Computed values

We ran r²SCAN on a two-dimensional (2D) nanosheet of trigonal ZrSSe (space group P3m1, #156) (2 layers) and found that its computed band gap Eg is 1.0 eV. In experiments on ZrSSe (P-3m1), the band gap is 1.46 eV (single crystal, n-type, approximate). We ran rSCAN on monoclinic NbRuO4 (space group P2_1/c, #14) and found that its average DOS within approximately ±0.4 eV of the Fermi level is 0.427 states/eV per atom, its degree of spin polarisation around EF is -79.73 % and its largest local magnetic moment (spin contribution) is 0.855 Bohr magnetons. When a cobalt-on-nickel substitution (Co_Ni) in monoclinic nickel ditelluride (space group C2/m, #12) (under -0.75% of biaxial strain in the (10-10) plane, 1 in 8) is calculated with LDA (remark: doubtful: it includes the strain energy of another functional's geometry), the substitutional energy is 0.0 eV. We ran HSE06@PBE on CsCl (space group Pm-3m) and found that its computed band gap Eg is 6.5 eV. As measured, CsCl (Pm-3m) has a band gap of 8.3 eV. We ran PBEsol on a monoclinic RuCo5(100) slab (space group C2/m, #12) (12.2 Å film) and found that its E_vac − EF is 5.1 eV. When a monoclinic In4AlAs5(010) slab (space group Cm, #8) (8.6 Å film) is calculated with PBEsol, the IP is 5.0 eV. When a two-dimensional (2D) nanosheet of orthorhombic CrAlO2Cl2 (space group Pmm2, #25) (1 layer) is calculated with PBE (remark: doubtful), the IP is 6.0 eV. We ran PBEsol on WMoO6 (space group P4/nmm) and found that its unit-cell edge length a is 5.287 angstrom and its c lattice constant is 7.977 angstrom. When the (10-10) surface of GaSc2N3 (space group P-3m1) (5.5 Å film) is calculated with PBE, the electron affinity is 3.3 eV. We ran PBE on an orthorhombic titania(001) slab (space group Pnma, #62) (9.0 Å film) (remark: doubtful: it includes the strain energy of another functional's geometry) and found that its specific surface energy is 0.6 J/m2. In the lab, TiO2 (rutile, P42/mnm) shows a mean surface energy of 2.2 J/m² (calorimetry). When a trigonal InAl2BP4(11-20) slab (space group P3m1, #156) (5.6 Å film) is calculated with PBEsol, the computed band gap Eg is 0.2 eV. We ran PBEsol on Si2C (space group Pm) and found that its ΔHf is 0.4 eV atom⁻¹. We ran PBEsol on tetragonal Pd5Pt7Zn2Al2 (space group I-42m, #121) and found that its D_calc is 15.01 g/cm³, its ⟨dNN⟩ is 2.718 angstrom, its unit-cell edge length a is 5.475 angstrom, its c lattice constant is 15.37 angstrom, its average distance from Pt to its 12 nearest neighbors is 2.730 angstrom and its average distance from Pd to its 12 nearest neighbors is 2.732 angstrom. We ran HSE06 on the (11-20) surface of YInTeSe (space group R3m) (8.4 Å film) and found that its IP is 4.3 eV. When a (100) slab of low cristobalite (silicon dioxide) (5.1 Å film) is calculated with PBE+D3(BJ), the specific surface energy is 1.0 J/m2. In experiments on SiO2 (amorphous), the mean surface energy is 0.259 J/m² (296 K, surface in air, HF solution calorimetry). When Al6P2NAs3 (space group P31m) is calculated with PBE, the mh* (harmonic average over directions) is 0.317 m₀, the Hill-averaged shear modulus GH is 46.38 GPa, the VRH Young's modulus is 117.4 GPa, the Γ-point frequency of the computational cell's topmost phonon branch is 574.1 1/cm, the energy of mixing ΔE_mix (reference states: Al2PAs and Al2NAs, both in space group P3m1) is -35.77 meV/atom and the Hill-averaged Poisson ratio is 0.266. When a neutral missing oxygen atom (V_O) in quartz-type germania (27-atom cell) is calculated with HSE06@PBE, the computed width of the largest electronic gap close to EF is 5.065 eV and the computed HOMO-LUMO gap is 5.065 eV. Experiment gives undoped GeO2 (hexagonal, quartz type, P3121) a band gap of 6.6 eV. We ran r²SCAN+rVV10 on a bismuth-on-niobium substitution (Bi_Nb) in trigonal NbWSe4 (space group P-3m1, #164) (25% Bi) and found that its average DOS within approximately ±0.4 eV of the Fermi level is 0.378 states/eV per atom. When a (100) slab of khatyrkite (Al2Cu) (9.0 Å film) is calculated with PET-OMAD-S (machine-learned potential), the specific surface energy is 1.5 J/m2. When a zinc-on-sodium substitution (Zn_Na) in elpasolite (dipotassium sodium hexafluoroaluminate) (1 in 4) is calculated with r²SCAN, the total spin magnetic moment of the cell is 0.999 Bohr magnetons and the largest local magnetic moment (spin contribution) is 0.442 Bohr magnetons. When a neutral hydrogen interstitial defect (H_i) in hexagonal close-packed aluminum (48-atom cell) is calculated with LDA (remark: doubtful), the average DOS within approximately ±0.4 eV of the Fermi level is 0.435 states/eV per atom. We ran r²SCAN on a neutral missing oxygen atom (V_O) (site 1 of 2) in tetragonal HfZrGe2O8 (space group I-4, #82) (24-atom cell, from the pure elements) (remark: doubtful: it includes the strain energy of another functional's geometry) and found that its formation energy is 4.3 eV. We ran SevenNet-l3i5 (machine-learned potential) on orthorhombic TaNb2C3 (space group Immm, #71) and found that its ΔHf is -0.6 eV atom⁻¹. When a monoclinic LiAgTa2Te6(010) slab (space group C2/m, #12) (7.3 Å film) is calculated with PBE, the electron affinity is 4.4 eV. We ran r²SCAN on Hg substituting for Cd (next to 1 Se and 3 Te) in Cd2SeTe (space group R3m) (1 in 14) and found that its unit-cell edge length a is 4.491 angstrom, its c lattice constant is 22.01 angstrom, its average bond length at the dopant site (4 nearest neighbors) is 2.776 angstrom and its atomic volume change ΔΩ/Ω0 is 0.116 %. We ran vdW-DF-cx on the (111) surface of K2S (space group Fm-3m) (12.5 Å film) and found that its IP is 2.9 eV. When triclinic SiGe3N4O2 (space group P1, #1) is calculated with LDA, the atomic volume is 13 Å³ per atom. We ran LDA on a (010) film of Fe2Co (about 8 Å thick ({110} on the underlying cubic axes), with Ru for the outermost Fe) and found that its average DOS within approximately ±0.2 eV of the Fermi level is 1.470 states/eV per atom, its degree of spin polarisation around EF is -7.66 % and its largest local magnetic moment (spin contribution) is 2.203 Bohr magnetons. We ran SevenNet-l3i5 (machine-learned potential) on neutral phosphorus on the aluminum site (P_Al) in wurtzite aluminium phosphide (space group P6_3mc, #186) (48-atom cell, P-rich) and found that its formation energy is 0.5 eV. We ran PET-OMAD-S+D3(BJ) (machine-learned potential) on a tetragonal niobium phosphide(110) slab (space group I4_1md, #109) (7.1 Å film) and found that its specific surface energy is 3.3 J/m2. We ran r²SCAN on a neutral missing lanthanum atom (V_La) in rhombohedral lanthanum oxyfluoride (24-atom cell) and found that its total spin magnetic moment of the cell is 3 Bohr magnetons and its largest local magnetic moment (spin contribution) is 0.774 Bohr magnetons. When a zinc-on-aluminum substitution (Zn_Al) (next to 4 P) in orthorhombic In5Al2P6As (space group Imm2, #44) (1 in 4) is calculated with PBE, the substitutional energy is 1.3 eV.